Calculated properties

rSCAN run on monoclinic In3Ga2AlP6 (Pm, No. 6), +4.5% [010]/[100] shear strain (remark: doubtful) finished: electron effective mass = 0.13 mₑ
PBEsol+SOC run on monoclinic Mg2Al2MnS6 (C2/m, No. 12) finished: total magnetic moment per atom = 0.45 Bohr magnetons per atom
PBEsol run on Be2Zn3SSe4 (I-4m2) finished: lowest zone-center optical phonon frequency (negative if imaginary) = 55.23 cm-1
r²SCAN run on trigonal SrMg2Sb2O8 (P-3, No. 147) finished: enthalpy of formation = -2.19 eV atom⁻¹
PET-OMat-S (machine-learned potential) run on tetragonal LaMn2SiGeC (P4mm, No. 99) (remark: without LO-TO splitting) finished: maximum zone-center phonon frequency (no LO-TO splitting) = 448 cm-1
PET-MAD-S 1.6 (machine-learned potential) run on Sr4In2Zn6Sn3Ge5 (Fmm2) (remark: without LO-TO splitting) finished: maximum zone-center phonon frequency (no LO-TO splitting) = 219 cm-1
LDA (VWN) run on cubic CoPt3 (Pm-3m, No. 221), +0.5% [001] uniaxial strain finished: total magnetic moment per atom = 0.68 Bohr magnetons per atom [observed: unstrained Co0.25Pt0.75 (Pm-3m): saturation moment per atom = 0.7 μB]
PBEsol run on orthorhombic TaFe2B (Cmcm, No. 63) finished: mean atomic volume = 10.7 Å3/atom
HSE06 run on triclinic Li4SnSiS6 (P1, No. 1) finished: longest S–neighbour distance in the first coordination sphere = 2.604 angstrom
r²SCAN run on tetragonal Tl2VI5Br (I4mm, No. 107), at the lattice parameters of Cs2VI5Br finished: avg. NN distance rNN = 2.848 angstrom, mean distance between the thallium site and the 12 closest atoms = 4.118 angstrom
LDA run on tetragonal Cs2N3I (P4/mbm, No. 127) (remark: doubtful) finished: hole conductivity effective mass (directional harmonic mean) = 1.358 mₑ
PBEsol+U run on rutile VO2, +2.25% [110]/[001] shear strain finished: total magnetic moment per atom = 0.33 Bohr magnetons per atom
r²SCAN run on YGe2 (Cmcm) finished: density of electronic states g(E) within roughly 0.2 eV on either side of the Fermi level = 0.419 states/eV per atom
PBEsol run on trigonal Nb3Fe8Zn (P3m1, No. 156) (remark: not the ground state) finished: density ρ = 8.997 g/cm3, avg. NN distance rNN = 2.438 angstrom, lattice parameter a = 4.677 angstrom, cell length c = 7.706 angstrom, first-shell ⟨d⟩ at the Fe site = 2.538 angstrom
PBEsol run on monoclinic InAl7As7P (Cm, No. 8), 8 GPa finished: mean atomic volume = 21.2 Å3/atom
MACE-MPA-0 (machine-learned potential) run on cubic MnPt2Li (Fm-3m, No. 225) (remark: not the ground state) finished: mean atomic volume = 14.0 Å3/atom
HSE12s run on rhombohedral RbAmO2F2 (R-3m, No. 166), (11-20) in-plane biaxial strain of +1.5% finished: largest on-site spin moment = 3.595 Bohr magnetons
MVS run on triclinic BaAuF5 (P-1, No. 2) (remark: doubtful) finished: electron effective mass = 2.37 mₑ
r²SCAN run on rhombohedral ZnIn4P4S (R3m, No. 160) finished: electron effective mass = 0.10 mₑ
r²SCAN run on tetragonal LuZr4TiGe4 (P4/m, No. 83) finished: bulk modulus = 121 GPa
AK13 run on WSe2 (P-6m2), at 8 GPa finished: electron effective mass = 0.55 mₑ
r2SCAN+D3(BJ) run on triclinic C22H12N2O2S (P-1, No. 2), 3 GPa (remark: without LO-TO splitting) finished: maximum zone-center phonon frequency (no LO-TO splitting) = 3286 cm-1
HSE06 run on orthorhombic CdMgSe2 (Pmmn, No. 59) finished: calculated minimum direct band gap = 1.751 eV, 50th-percentile optical transition energy = 5.332 eV
LDA run on monoclinic Mn2CrSe6 (C2/m, No. 12) (remark: doubtful: it includes the strain energy of another functional's geometry) finished: enthalpy of formation = -0.38 eV atom⁻¹
SevenNet-l3i5 (machine-learned potential) run on monoclinic Cr3Nb7 (C2/m, No. 12) (remark: doubtful: it relaxed to a cell whose proportions differ from the given one's by over 8%) finished: lowest zone-center optical phonon frequency (negative if imaginary) = 75.93 cm-1
MACE-MPA-0 (machine-learned potential) run on cubic Lu3S4 (I-43d, No. 220) finished: aggregate compressional wave velocity VP = 3.978 km/s, polycrystalline shear wave velocity = 2.107 km/s, elastic Debye temperature θD = 261.4 K
vdW-DF-cx run on rhombohedral CaNi4Ga3 (R-3m, No. 166) finished: calculated band gap = 0.00 eV
r²SCAN run on tetragonal La2CuO4 (I4/mmm, No. 139), at the lattice parameters of Nd2CuO4 finished: density of electronic states g(E) within roughly 0.2 eV on either side of the Fermi level = 0.116 states/eV per atom
PBEsol run on cubic MoMnAs (P-43m, No. 215) finished: mean atomic volume = 15.1 Å3/atom
PBEsol run on TiAlMo5 (Fmm2), at 6 GPa finished: mean atomic volume = 14.9 Å3/atom
PBEsol run on Hf3Zr3N2 (R32) finished: density of electronic states g(E) within roughly 0.2 eV on either side of the Fermi level = 0.762 states/eV per atom
r²SCAN run on TiCo4Ge3 (I4/mmm), at 9 GPa finished: density of electronic states g(E) within roughly 0.2 eV on either side of the Fermi level = 0.246 states/eV per atom, spin polarization ratio near the Fermi energy = 77.20 %, largest on-site spin moment = 1.044 Bohr magnetons